| Formula | Symmetry | System | Functional | Remark | Result | experiment |
|---|---|---|---|---|---|---|
| CsVOBrCl3 | P1, no. 1 | (100) in-plane biaxial strain of -1% | DFT-PBEsol | - | average volume per atom 27.8 Å³ per atom | - |
| MgZn2Hg3Se4Te2 | Cm, no. 8 | - | sX-LDA | - | computed band gap E_g 0.91 eV | - |
| ZnZr3 | Cmcm | - | optB88-vdW | - | formation enthalpy -0.08 eV/atom | - |
| MgCu2GeTeSe3 | Cm, no. 8 | - | PET-OMat-S+D3(BJ) (machine-learned potential) | - | average volume per atom 23.6 Å³ per atom | - |
| MgV2O6 | C2/m | -1.2% uniaxial strain along [100] | PBE0-1/3 | doubtful: a label or description may not fit the structure that was computed | computed smallest direct gap 5.908 eV | - |
| InBN2 | P-4m2, no. 115 | under uniaxial strain of +3% in the [001] direction, other dimensions fixed | MS2 | - | computed smallest direct gap 0.599 eV | - |
| ScPdSi | P-6m2 | - | DFT-HSE06 | - | incompressibility 131 GPa | - |
| Cd3Zn2S4Se | R3m, no. 160 | - | Stillinger-Weber (force field) | without LO-TO splitting | highest optical phonon frequency at Γ 444 cm-1 | - |
| In5AlN3P3 | P3m1, no. 156 | - | HSE12s | - | incompressibility 101 GPa | - |
| MoNi3 | Pmmm, no. 47 | - | DFT-PBEsol | - | ΔE relative to I4/mmm 63.54 meV/atom; ν_VRH 0.324; longitudinal sound velocity v_l (polycrystalline) 6.251 km s⁻¹; transverse sound velocity v_t of the polycrystalline aggregate 3.192 km s⁻¹; Debye temperature Θ_D from the average sound velocity 471.0 K | - |
| Ta5Ru | Cmmm, no. 65 | - | DFT-PBEsol | - | incompressibility 230 GPa | - |
| LiAuMoSe4 | I-4, no. 82 | - | OFR2 | - | average volume per atom 26.1 Å³ per atom | - |
| YGaO2S | P4mm, no. 99 | - | DFT (LDA) | - | electron effective mass m* 0.25 m0 | - |
| Hg8SeTe7 | P3m1, no. 156 | - | DFT-PBEsol | without LO-TO splitting | highest optical phonon frequency at Γ 158 cm-1 | - |
| LaCuSnS3 | P21/m | -1% biaxial strain in the (001) plane | r2SCANh | - | computed band gap E_g 1.99 eV | - |
| Ga3BP4 | R3m, no. 160 | under uniaxial strain of +2% in the [0001] direction, other dimensions fixed | r2SCAN+D3(BJ)-ATM | - | computed smallest direct gap 1.047 eV | - |
| La4SnP | P4/mmm, no. 123 | - | DFT-HSE06 | - | computed band gap E_g 0.00 eV | - |
| tin disulfide | I4/mcm, no. 140 | - | r2SCAN0 | - | average volume per atom 22.4 Å³ per atom | - |
| Zn4SeTe3 | R-3m, no. 166 | - | OFR2 | doubtful: it includes the strain energy of another functional's geometry | formation enthalpy -0.26 eV/atom | - |
| TiNb2Mo | Fm-3m | - | PET-OMAD-S (machine-learned potential) | - | longitudinal sound velocity v_l (polycrystalline) 4.931 km s⁻¹; transverse sound velocity v_t of the polycrystalline aggregate 1.972 km s⁻¹; Debye temperature Θ_D from the average sound velocity 261.6 K | TiNb2Mo (alloy, Im-3m): Debye temperature = 322 K (calorimetric, T^3 term of low-temperature heat capacity) |
| TiNb2Mo3 | Cmmm, no. 65 | - | DFT-PBEsol | - | average volume per atom 16.0 Å³ per atom | - |
| RuCoGa2 | C2/m | - | DFT-r2SCAN | doubtful: two programs disagree under PBEsol | cell length a 5.820 Å; lattice constant b 5.822 Å | - |
| SrMgOTe | P63mc | - | r2SCAN+D3(BJ)-ATM | - | average volume per atom 24.4 Å³ per atom | - |
| HfGe5N8 | I-4, no. 82 | - | DFT-r2SCAN | - | formation enthalpy -0.31 eV/atom | - |
| CuNi3Al4 | Cmmm | - | r2SCAN-L | - | density of states within about 0.2 eV of the Fermi energy 0.323 states/eV per atom | - |
| Hf2CoZnGe2 | P3m1, no. 156 | - | DFT-r2SCAN | - | c-axis resistivity–mean free path product 28.92 10⁻¹⁶ Ω m² | - |
| CsRb3S2 | P-4m2, no. 115 | - | SevenNet-l3i5+D3(BJ) (machine-learned potential) | - | lowest zone-centre optic mode frequency (negative when imaginary) 34.30 cm-1 | - |
| SnGeSe4 | C2, no. 5 | uniaxial strain ε = -1% along [100] | DFT-HSE06 | - | unit cell dimension c 9.965 Å; crystal density 4.549 g cm⁻³; mean NN distance 2.393 Å; min. Ge–1NN distance 2.362 Å; distance from germanium to the furthest atom in its first coordination sphere 2.363 Å; strain averaged over the two transverse directions 0.238 % | - |
| Li2CdCl2Br2 | Cmmm | - | PBEsol+D3(BJ) | - | average volume per atom 20.8 Å³ per atom | - |
| Be2Br3I | P1, no. 1 | - | r2SCAN+D3(BJ) | - | average volume per atom 29.0 Å³ per atom | - |
| ZrAgAl | I4mm, no. 107 | - | DFT-r2SCAN | - | cell length a 3.061 Å; unit cell dimension c 11.65 Å; crystal density 6.878 g cm⁻³; mean NN distance 2.792 Å | - |
| La3C | R-3m, no. 166 | - | DFT-PBEsol | - | Debye temperature Θ_D from the average sound velocity 150.2 K | - |